DFT results

| Compound | Symmetry | Method | Volume [Å³/atom] | observed |
|---|---|---|---|---|
| Mn2Ge | I4/mmm, #139 | r²SCAN | 15 | - |
| BeMgO2 | I-42d, #122 | PBE0 | 9 | - |
| FeF2 | P-3m1, #164 | r²SCAN+U+rVV10 | 12 | FeF2 (P42/mnm): volume = 12.16 Å³/atom (diffraction) |
| Ho2S3 | Pnma | GGA-PBE | 21 | - |
| ScFeO3 | P63/mmc, #194 | r²SCAN+U | 11 | - |
| MnCu2Te2 | P-3m1, #164 | r²SCAN+rVV10 | 23 | - |
| Cs3Co2(ClO4)Cl6 | Cmm2 | r²SCAN+U+rVV10 | 25 | - |
| NaLa2TaO6 | P21/c | r²SCAN | 14 | - |
| Si3B2C4S | I-4m2, #119 | r²SCAN | 10 | - |
| Mg2BN2H | C2/m, #12 | r²SCAN | 16 | - |
| ZnGdCsTe3 | Cmcm, #63 | r²SCAN+rVV10 | 36 | volume = 35.98 Å³/atom (153 K, diffraction) |
| CoNbSi | F-43m, #216 | r²SCAN | 15 | - |
| AgCuCl2 | P2/m | r²SCAN+rVV10 | 21 | - |
| BeNbBr6 | P1 | r²SCAN+rVV10 | 27 | - |
| Ag2PSe3 | R-3, #148 | r²SCAN+D4 | 22 | Ag2PSe3 (P212121): volume = 22.54 Å³/atom (diffraction) |
| Au4KRb2Cs | P4/mmm, #123 | GGA-PBE | 46 | - |
| CrMn2O6 | P42/mnm, #136 | r²SCAN+rVV10 | 9 | - |
| ZnMoN2 | R3m | r²SCAN | 10 | - |
| Yb2SrO3 | P-3m1, #164 | r²SCANh | 15 | - |
| TlScTe2 | R-3m | HSE | 32 | - |
| K2B5O4F9 | P1, #1 | GGA-PBE | 15 | - |
| Ni3Nb3SiB2 | P-62m, #189 | r²SCAN | 12 | - |
| K2Tl4C3O9 | Cm, #8 | r²SCAN | 19 | - |
| TiNiBa2S4 | Fddd, #70 | GGA-PBE | 25 | - |